[HSE] In1 Pt1 Rh2 [I4/mmm], (100) face, 6.0 Å slab: density of states N(E) averaged over approximately EF ± 0.2 eV = 0.660 states/eV per atom
[EAM (force field)] Au7 Pd1 [Fm-3m]: bulk elastic modulus = 171 GPa
[HSE] Ag2 F6 Ga1 Pd1 [P-1], (110) face, 9.7 Å slab: calculated bandgap energy = 0.0 eV
[rev-vdW-DF2] S4 Sn1 Te1, neutral V_Te center in a sheet, relative to the pure elements, supercell of 36 atoms (remark: doubtful: it includes the strain energy of another functional's geometry): formation energy = 3.5 eV
[N12-SX] C8 Mo1 Si7 [P3m1]: density of states N(E) averaged over approximately EF ± 0.4 eV = 0.080 states/eV per atom
[GGA-PBEsol] IrNi2 [I4/mmm]: elastic stiffness coefficient c33 = 314.5 GPa, elastic stiffness coefficient c44 = 180.6 GPa, Poisson's ratio (Voigt–Reuss–Hill average) = 0.300
[GGA-PBEsol] Ca2 Pd9 Zr1 [P4/mmm]: density of states N(E) averaged over approximately EF ± 0.4 eV = 0.689 states/eV per atom
[DFT-LDA] YbZnPb [P63mc], (10-10) surface, 16.3 Å film: density of states N(E) averaged over approximately EF ± 0.2 eV = 0.423 states/eV per atom
[GGA-PBEsol] Cl3 H4 K1 Mn1 O2 [P-1], neutral O_i center, supercell of 44 atoms: net spin magnetization integrated over the cell = 20 μB, largest single-site spin moment (m_max) = 4.283 μB
[HSEsol] Ni2 Ta3 [I4/mmm], (110) face, 4.5 Å slab: density of states N(E) averaged over approximately EF ± 0.2 eV = 0.800 states/eV per atom
[mBEEF] Mg1 Ti1 Zn2 [Fm-3m], (110) face, 6.7 Å slab (remark: doubtful: it includes the strain energy of another functional's geometry): surface formation energy = 1.3 J/m2
[GGA-PBEsol] F6 La1 Na1 Rb2 [I4/m], (100) face, 6.3 Å slab: average nearest-neighbour interatomic distance = 2.286 Å, distance between the top and bottom atomic planes of the slab = 6.062 Å, shortest nearest-neighbor distance = 2.130 Å
[r2SCAN+D3(BJ)-ATM] In2AlP3 [Pm], neutral P-on-Al antisite (site 2 of 2), 24-atom cell, from the pure elements: formation energy = 3.3 eV
[r²SCAN] Ge1 Hf2 [I4/mcm], Cd_Ge center, 1/8 substitution: lattice parameter a = 6.646 Å, lattice parameter c = 5.305 Å, average distance from the dopant site to its 10 nearest neighbors = 2.850 Å, ΔV/V (per-atom volumes) = 1.760 %
[r2SCAN+rVV10] TaO2 [P21/c], (001) surface, 10.1 Å film: ionization energy = 4.5 eV
[GGA-PBEsol] SrPtAl2 [R-3m]: min. optical phonon freq. at Γ (imag. as negative) = 73.01 cm⁻¹
[DFT-LDA] Mg2 S1 Te4 Zn3 [R3m], (11-20) face, 4.3 Å slab: surface formation energy = 0.4 J/m2
[r²SCAN] Ca2 Hf3 O8 [C2/m], (110) face, 16.4 Å slab: surface formation energy = 1.3 J/m2
[HSE] In1 Pd1 Ti1 [P63/mmc], neutral Pd_Ti center, relative to the pure elements, supercell of 36 atoms (remark: doubtful: it includes the strain energy of another functional's geometry): formation energy = -0.6 eV
[PBEsol+SOC] Ca4 Ir1 O6 [R-3c] (remark: doubtful: the moment doesn't fit the electron count, so bands are partly filled on this k-mesh): largest single-site spin moment (m_max) = 0.428 μB, largest orbital moment magnitude on any atom = 0.353 μB [expt.: ordered moment 0.42 μB (for Ir, 4 K, neutron powder diffraction)]
[GGA-PBEsol] Fe3 Ni1 [Immm]: net magnetic moment μ = 2.1 μ_B/atom
[r²SCAN] N1 Ti4 [Cmmm], neutral V_Ti center (14-fold site), supercell of 30 atoms: mean outward displacement of first-shell atoms from the defect site = 0.169 Å, largest displacement of a host atom = 0.169 Å
[r²SCAN] Ta3V8Au [P3m1], Sc substituting for Ta (next to 3 Au, 1 Ta and 12 V), 16.7% Sc: density of states N(E) averaged over approximately EF ± 0.4 eV = 0.958 states/eV per atom
[DFT-LDA] Co1 Fe1 Sb4 [P2/m], (110) face, 11.2 Å slab: density of states N(E) averaged over approximately EF ± 0.2 eV = 0.754 states/eV per atom, spin polarisation in the vicinity of the Fermi level = -7.94 %, largest single-site spin moment (m_max) = 0.828 μB